When unstrained Au3Cu (Pm-3m) is measured, a = 3.965 Å (diffraction).
Task: estimate the r2SCAN meta-GGA result for Au<sub>3</sub>Cu (space group Pm-3m) (-1.5% uniaxial strain along [111]).
Answer: lattice constant a 4.008 Å, density 16.89 g/cm³, mean distance to the nearest neighbour 2.814 Å, shortest distance from Au to its first shell of neighbours 2.814 Å, longest distance from Au to its first shell of neighbours 2.854 Å and mean transverse strain 0.622 %

Task: estimate the r2SCAN meta-GGA result for HgSc2Se2Te2 (space group C2) (-1.5% biaxial strain in the (001) plane).
Answer: lattice constant a 8.548 Å, lattice constant b 12.03 Å, lattice constant c 6.109 Å, density 5.035 g/cm³, mean distance to the nearest neighbour 2.653 Å and shortest distance from Te to its first shell of neighbours 2.789 Å

Q: What does r2SCAN meta-GGA give for RbMgRhCl<sub>6</sub> (space group P312)?
A: The lattice constant a is 6.281 Å, the lattice constant c is 7.451 Å, the density is 2.775 g/cm³ and the mean distance to the nearest neighbour is 2.475 Å.

Task: estimate the r²SCAN+D3(BJ) result for Mo<sub>3</sub>S<sub>3</sub>Se<sub>2</sub>Te (space group P3m1) (-0.8% uniaxial strain along [1-100]).
Answer: lattice constant a 3.255 Å, lattice constant c 19.29 Å, density 6.253 g/cm³, mean distance to the nearest neighbour 2.476 Å, shortest distance from S to its first shell of neighbours 2.400 Å and longest distance from S to its first shell of neighbours 2.427 Å

Task: estimate the r2SCAN meta-GGA result for CaGaAlSe<sub>2</sub>S<sub>2</sub> (space group P2<sub>1</sub>).
Answer: lattice constant a 6.971 Å, lattice constant b 7.647 Å, lattice constant c 6.976 Å, density 3.473 g/cm³, mean distance to the nearest neighbour 2.378 Å and β of the conventional cell 112.7 °

In the lab, InN (cubic, F-43m) at ambient pressure shows a = 4.98 Å (300 K) and a density of 6.97 g/cm³ (X-ray).
Task: estimate the r2SCAN meta-GGA result for InN (space group F-43m) (at 5 GPa).
Answer: lattice constant a 4.944 Å, density 7.080 g/cm³, mean distance to the nearest neighbour 2.141 Å, shortest distance from N to its first shell of neighbours 2.141 Å, longest distance from N to its first shell of neighbours 2.141 Å and change in volume -3.261 %

Q: What does DFT (PBEsol) give for SnGeSSe (space group Pmmn) (at 1.5 GPa)?
A: The lattice constant a is 3.954 Å, the lattice constant b is 5.611 Å, the lattice constant c is 7.965 Å, the density is 5.683 g/cm³, the mean distance to the nearest neighbour is 2.733 Å and the shortest distance from Se to its first shell of neighbours is 2.786 Å.

Task: estimate the rVV10 result for SnMoS<sub>4</sub> (space group Cm) (+4.5% biaxial strain in the (100) plane).
Answer: lattice constant a 11.48 Å, lattice constant b 3.597 Å, lattice constant c 6.714 Å, density 4.176 g/cm³, mean distance to the nearest neighbour 2.474 Å and shortest distance from Mo to its first shell of neighbours 2.341 Å